{"compound": "cubic scandium oxide", "system": "without spin polarization", "method": "r2SCAN+U", "calculated E_gap [eV]": 4.44, "experimental value": "Sc2O3 (Ia-3): band gap = 6.3 eV"}